DFT results

CaAl2Ge2 (P-3m1) by PET-OMat-S (machine-learned potential) → volume 21.9 Å³/atom; vs experimental value: volume 21.68 Å³/atom (293 K, diffraction)